Task: estimate the DFT-r2SCAN result for La3CoGe3 (C2/m).
Answer: highest spin moment in any atom-centred sphere 1.59 μ_B

Q: What does DFT-r2SCAN give for Ca2Pd5Zn4 (Fmmm)?
A: The optical dielectric constant (real part, 633 nm) is -6.7 and the Im(ε) at 633 nm is 15.

Task: estimate the DFT-HSE06 result for YSAG (Y3Sc2Al3O12).
Answer: theoretical electronic band gap 6.1 eV
Measurements on it find a band gap of 6.0 eV (garnet, 298 K).

Task: estimate the DFT-r2SCAN result for LaY4Rh5 (P4/mmm).
Answer: bandwidth of hyperbolic dispersion 0.00 eV and average interband dielectric loss factor ε″ over the 800–2500 nm band 34

Task: estimate the DFT-r2SCAN result for Ag4SF4 (C2/m) (remark: metallic, and in good metals electrons carry most of the heat).
Answer: K/G 6.32, longitudinal wave velocity 3.49 km s⁻¹, transverse sound velocity 1.26 km s⁻¹, Debye sound velocity vD 1.43 km s⁻¹, Debye temp. 169 K and κL,min 0.53 W/(m·K)

Q: What does DFT-r2SCAN give for Ba2Au6SiBi (R-3m)?
A: The plasma frequency is 3.12 eV, the square root of the mean-square Fermi velocity is 5.99 ×10⁵ m/s, the ρ·λ is 32.1 ×10⁻¹⁶ Ω m², the lowest plasma frequency ωp is 2.45 eV, the largest intraband plasma frequency is 3.41 eV and the ρλ product along the best axis is 27.2 ×10⁻¹⁶ Ω m².

Q: What does r²SCAN+rVV10 give for Hg2TeSe (R3m)?
A: The second-order elastic constant C11 is 68.8 GPa, the second-order elastic constant C12 is 38.1 GPa, the second-order elastic constant C13 is 34.3 GPa, the second-order elastic constant C33 is 73.2 GPa, the second-order elastic constant C44 is 10.1 GPa and the second-order elastic constant C14 is -6.3 GPa.

Task: estimate the DFT-r2SCAN result for Sc7Fe2Te2 (Imm2).
Answer: B0 70 GPa

Q: What does r²SCAN+rVV10 shifted to the HSE06 gap give for Pd(AsF6)2 (P-1)?
A: The long-wavelength refractive index is 1.52, the high-frequency dielectric constant is 2.32, the refractive index n (λ = 589 nm) is 1.54, the optical birefringence (λ → ∞) is 0.011, the Δn(589 nm) is 0.013 and the Vd is 54.

Task: estimate the DFT-r2SCAN result for Bi6PuO12 (R-3).
Answer: average volume per atom 16 Å³/atom

Task: estimate the r²SCAN+U result for Li5Ni4MnO10 (P-1).
Answer: me* 2.40 mₑ

Task: estimate the DFT-r2SCAN result for WAlSi (P3_212).
Answer: mean W Bader volume 20.6 Å^3, mean Al Bader volume 5.6 Å^3 and mean Si Bader volume 16.3 Å^3

Q: What does DFT-r2SCAN give for Ni5Zn2Si (I4/mmm)?
A: The average Bader charge of Ni is -0.18 e, the average Bader charge of Zn is 0.23 e and the average Bader charge of Si is 0.43 e.

Task: estimate the DFT-r2SCAN result for gamma-brass (Cu5Zn8).
Answer: G 68.5 GPa, modulus of elasticity 174 GPa, negative ratio of transverse to axial strain 0.27, density 8.37 g cm⁻³, bulk modulus (K) 126 GPa and elastic anisotropy (universal index) 0.05
Measurements on it find a bulk modulus of 121 GPa (synchrotron powder XRD in a diamond anvil cell to 50 GPa). Measurements on Cu5Zn8 (I-43m) find a Young's modulus of 186.8 GPa (polycrystal, film, nanoindentation).

Task: estimate the DFT-r2SCAN result for Y4Ga3Si (Pmm2).
Answer: NN Ga–Si separation 2.55 Å, Ga–Ga nearest-neighbor distance 2.58 Å, NN Y–Ga separation 3.03 Å and NN Y–Si separation 3.03 Å

Task: estimate the r²SCAN+rVV10 result for Na2BiSbSe4 (I-4m2).
Answer: Bi 6s orbital occupancy per atom 1.9, occupied Bi 6s band center relative to the valence band maximum -10.79 eV, Bi 6p orbital occupancy per atom 2.3, Sb 5s orbital occupancy per atom 1.9, occupied Sb 5s band center relative to the valence band maximum -8.71 eV and Sb 5p orbital occupancy per atom 2.4